optB86b-vdW predicts that A15 SnV3 (Pm-3n) has an average volume per atom of 14.9 Å^3/atom. As measured, it has a volume of 15.35 Å³/atom (diffraction). PBEsol gives GaBPSb (P3m1) (+4.5% biaxial strain in the (0001) plane) an average volume per atom of 20.5 Å^3/atom. r2SCAN+SOC gives TiTaNbAl5 (P4/mmm) an average volume per atom of 16.1 Å^3/atom. r2SCAN predicts that silver subfluoride (Ag2F) (-1% [1-100] uniaxial strain) has an average volume per atom of 14.8 Å^3/atom. In the lab, unstrained Ag2F (P-3m1) shows a volume of 14.56 Å³/atom (diffraction). PBEsol predicts that ordered Cd0.5Hg0.5S (P-4m2) has an average volume per atom of 25.2 Å^3/atom. r2SCAN gives calcium cyanamide (R-3m) an average volume per atom of 14.5 Å^3/atom. Measurements on it find a volume of 14.54 Å³/atom (diffraction). PET-OMAD-S (machine-learned potential) predicts that TiNb2C3 (Immm) has an average volume per atom of 10.7 Å^3/atom. r2SCAN gives Al2PtRh (P4/mmm) an average volume per atom of 13.8 Å^3/atom. r2SCAN predicts that GaBAs2 (R3m) has an average volume per atom of 18.1 Å^3/atom. AM05 predicts that zinc-blende AlAs (F-43m) (-2.4% uniaxial strain along [110]) has an average volume per atom of 22.7 Å^3/atom. In the lab, unstrained AlAs (F-43m) shows a volume of 22.67 Å³/atom (diffraction). PET-OMAD-S (machine-learned potential) predicts that ordered Zr0.5Ti0.5N (R-3m) has an average volume per atom of 10.5 Å^3/atom. PW91 predicts that MgPbSe2 (R-3m) has an average volume per atom of 25.3 Å^3/atom. PBEsol predicts that TiZrMo2N4 (P4mm) has an average volume per atom of 10.2 Å^3/atom. SCAN gives lithium iodide (P6_3/mmc) an average volume per atom of 26.9 Å^3/atom. In the lab, LiI (Fm-3m) shows a volume of 27.00 Å³/atom (diffraction). PBEsol gives CdS (P63/mmc) an average volume per atom of 20.1 Å^3/atom. In experiments on CdS (F-43m), the volume is 24.81 Å³/atom (diffraction). Vashishta (force field) gives α-quartz silica (pressure: 8 GPa) an average volume per atom of 10.7 Å^3/atom. Experimentally, SiO2 (P3221) at ambient pressure has a volume of 12.54 Å³/atom (diffraction). revPBE gives HfTi2ZrN4 (P4mm) an average volume per atom of 11.1 Å^3/atom. PBEsol predicts that BiSc2Sb (P4/mmm) has an average volume per atom of 25.4 Å^3/atom. PBE+D3(BJ) predicts that zincblende boron phosphide (F-43m) (-0.75% [111] uniaxial strain) has an average volume per atom of 11.4 Å^3/atom. Experimentally, unstrained BP (F-43m) has a volume of 11.77 Å³/atom (diffraction). PBE predicts that antifluorite lithium selenide has an average volume per atom of 18.1 Å^3/atom. Experimentally, it has a volume of 18.05 Å³/atom (diffraction). PET-OMat-S (machine-learned potential) predicts that Mg2SrAs2 (P-3m1) has an average volume per atom of 25.5 Å^3/atom. PET-OMat-S (machine-learned potential) gives RhPtTi2 (P4/mmm) an average volume per atom of 15.5 Å^3/atom. MACE-MPA-0 (machine-learned potential) predicts that VWC2 (P-3m1) has an average volume per atom of 10.0 Å^3/atom. LDA predicts that L21 AlNi2Sc has an average volume per atom of 12.9 Å^3/atom. r2SCAN gives ordered Mo0.5W0.5C (P-3m1) an average volume per atom of 10.5 Å^3/atom. PET-OMAD-S (machine-learned potential) predicts that gallium arsenide has an average volume per atom of 22.7 Å^3/atom. Experimentally, it has a volume of 22.59 Å³/atom (diffraction). PBEsol predicts that layered alpha-lithium aluminum oxide has an average volume per atom of 8.0 Å^3/atom. When LiAlO2 (P41212) is measured, the volume is 10.43 Å³/atom (345 K, diffraction). LDA predicts that Li2PtGa (F-43m) has an average volume per atom of 13.1 Å^3/atom. Measurements on it find a volume of 13.97 Å³/atom (diffraction). PET-MAD-S 1.6 (machine-learned potential) predicts that tantalum monoboride (Cmcm) has an average volume per atom of 11.2 Å^3/atom. When TaB (Cmcm) is measured, the volume is 11.21 Å³/atom (diffraction). PET-OMAD-S (machine-learned potential) predicts that fluorite-type platinum dialuminide has an average volume per atom of 17.1 Å^3/atom. When PtAl2 (Fm-3m) is measured, the volume is 17.20 Å³/atom (diffraction). PBEsol predicts that B2AsSb (R3m) (+1.5% [0001] uniaxial strain) has an average volume per atom of 15.9 Å^3/atom. rev-vdW-DF2 predicts that quicklime (+1.6% [111] uniaxial strain) has an average volume per atom of 14.1 Å^3/atom. Experiment gives unstrained CaO (Fm-3m) a volume of 13.97 Å³/atom (293 K, diffraction).